TmZn$_{2}$ (space group No. 74) was studied in LDA, where its electronic DOS in a window of about ±0.4 eV centered on the Fermi energy equals 3.499 states/eV per atom, its spin polarization ratio near the Fermi energy equals -80.88 % and its largest on-site spin moment equals 1.270 Bohr magnetons. Within PBEsol, Sr2Rh3Sn (space group R-3m) is found to have an electrical resistivity at 300 K of 34 micro-ohm cm. Within PBEsol, AgCuAl2 (space group Pmmm) is found to have a volume of 15 Å³/atom. Within SevenNet-0 (machine-learned potential), GaAl$_{5}$SbAs$_{5}$ (space group No. 156) (-4.5% biaxial strain in the (0001) plane, other dimensions held) (remark: without LO-TO splitting) is found to have a highest optical phonon frequency at Γ of 378 cm-1. Within PBEsol, Mn2CdHgS3Se (space group Pm) (remark: not the ground state) is found to have a bulk modulus of 61 GPa. SiO$_{2}$ (space group No. 182) (+3.38% shear strain between [11-20] and [1-100]) was studied in r2SCAN, where its mean distance to the closest neighbouring atom equals 1.610 Å, its shortest O nearest-neighbour distance equals 1.608 Å and its maximum first-shell O–neighbour separation r$_{max}$ equals 1.615 Å. Within r2SCAN, B2NP (space group I-42d) (+2% uniaxial strain along [100], other dimensions held) is found to have a calculated bandgap of 2.5 eV. Rb$_{2}$SnHg$_{2}$Te$_{4}$ (space group No. 12) was studied in r2SCAN, where its electron effective mass m* equals 0.30 m_e. Pd2GaSi (space group P4/mmm) was studied in PET-OMat-S (machine-learned potential), where its enthalpy of formation equals -0.4 eV/atom. Within rVV10, TiPtTe$_{4}$ (space group No. 164) is found to have an electronic DOS in a window of about ±0.2 eV centered on the Fermi energy of 0.505 states/eV per atom, a G$_{H}$ of 23.24 GPa, an isotropic Young's modulus in the Voigt–Reuss–Hill (VRH) scheme of 59.03 GPa, a second-order elastic constant C$_{11}$ of 100.8 GPa, a second-order elastic constant C$_{12}$ of 33.04 GPa and a second-order elastic constant C$_{13}$ of 24.49 GPa. Within TM, MgPb$_{2}$Sn$_{2}$Te$_{5}$ (space group No. 44) (remark: doubtful: the gap is so narrow that the bands may be inverted) is found to have a directionally averaged hole effective mass (harmonic mean) of 0.197 m_e. Within WC, Cs$_{2}$AuI (space group No. 160) is found to have a volume of 50 Å³/atom. Within LDA, zinc-blende CuO (+1.2% uniaxial strain along [110]) is found to have an electronic DOS in a window of about ±0.2 eV centered on the Fermi energy of 1.115 states/eV per atom, an average Fermi velocity of 2.928 10⁵ m/s, an energy difference ΔE with respect to the unstrained lattice of 0.224 meV atom⁻¹ and a uniaxial stress σ (positive in tension) of 0.627 GPa. orthorhombic CuGeO3 (space group Pmma) (-1% biaxial strain in the (001) plane) was studied in HSE06+D3(BJ) (remark: not the ground state), where its calculated bandgap equals 3.4 eV. Experiment gives unstrained CuGeO3 (Pmma) an optical gap of 3.5 eV (roughly, at an unstated temperature, from the absorption edge). Nb$_{3}$Au$_{2}$ (space group No. 139) (+3% uniaxial strain along [100]) was studied in AM05+SOC, where its calculated bandgap equals 0.0 eV. Within PBEsol, NaAcPb₂Se₂S₂ (space group Imm2, no. 44) is found to have a volume of 27 Å³/atom. Within SCAN, Ge$_{3}$C$_{4}$ (space group No. 160) is found to have a calculated bandgap of 0.0 eV. Within HSE06, TiWCu (space group No. 107) (on the lattice of TiWAl) is found to have a calculated bandgap of 0.0 eV. Within HSE06, RePd2 (space group Cmcm) (on the lattice of ReNi2) is found to have a lowest zone-center optical phonon frequency (negative if imaginary) of 156.3 cm-1. Within PBEsol, Hf$_{4}$SnPbAs$_{6}$ (space group No. 121) is found to have an electronic DOS in a window of about ±0.4 eV centered on the Fermi energy of 0.394 states/eV per atom, a G$_{H}$ of 44.60 GPa, an isotropic Young's modulus in the Voigt–Reuss–Hill (VRH) scheme of 118.0 GPa, a second-order elastic constant C$_{11}$ of 249.6 GPa, a second-order elastic constant C$_{12}$ of 20.49 GPa and a second-order elastic constant C$_{13}$ of 64.86 GPa. Within OFR2, Lu$_{3}$FeSb (space group No. 123) (on the lattice of La3FeSb) is found to have an electronic DOS in a window of about ±0.2 eV centered on the Fermi energy of 1.076 states/eV per atom. ScNaS$_{2}$ (space group No. 166) was studied in MS-PBEl, where its volume equals 21 Å³/atom. Within HSEsol, BaNiIn (space group No. 187) is found to have an electronic DOS in a window of about ±0.2 eV centered on the Fermi energy of 0.720 states/eV per atom and an average Fermi velocity of 4.525 10⁵ m/s. CaScB$_{4}$ (space group No. 191) was studied in PET-OMat-S (machine-learned potential), where its bulk modulus equals 143 GPa. β-MoB (space group Cmcm) (+2.4% biaxial strain in the (100) plane) was studied in MACE-MPA-0 (machine-learned potential), where its lowest zone-center optical phonon frequency (negative if imaginary) equals 154.0 cm-1. Within SevenNet-0 (machine-learned potential), SrPtGe$_{3}$ (space group No. 107) (at 5 GPa) (remark: without LO-TO splitting) is found to have a highest optical phonon frequency at Γ of 222 cm-1. MgPb$_{4}$S$_{5}$ (space group No. 71) was studied in PET-OMAD-S (machine-learned potential), where its enthalpy of formation equals -0.7 eV/atom. Within HSE06, GaBr2I (space group P63/mmc) is found to have a calculated min. direct gap of 2.059 eV. Within rVV10, Sn$_{3}$NbS$_{2}$Se$_{3}$ (space group No. 156) is found to have a lowest zone-center optical phonon frequency (negative if imaginary) of 17.62 cm-1. Within r2SCAN+SOC, YAu (space group No. 63) is found to have a volume of 24 Å³/atom. In the lab, YAu (Pm-3m) shows a volume of 22.54 Å³/atom (diffraction). Rh$_{2}$IrAl$_{3}$ (space group No. 123) was studied in HSE06 (remark: doubtful: it includes the strain energy of another functional's geometry), where its enthalpy of formation equals -1.3 eV/atom. GaBAs$_{2}$ (space group No. 156) was studied in HSE03, where its calculated min. direct gap equals 0.734 eV.